Calculated properties

Compound & Symmetry & Method & Atomic volume [Å³ per atom] & experiment \\
\hline
dysprosium europium zinc silicide (Dy$_3$EuZn$_5$Si$_6$) & Cmc2$_1$ & PBE+U & 19.8 & - \\
C40 NbSi2 & P6422 & MACE-MPA-0 (machine-learned potential) & 14.7 & volume 14.60 Å³/atom (diffraction) \\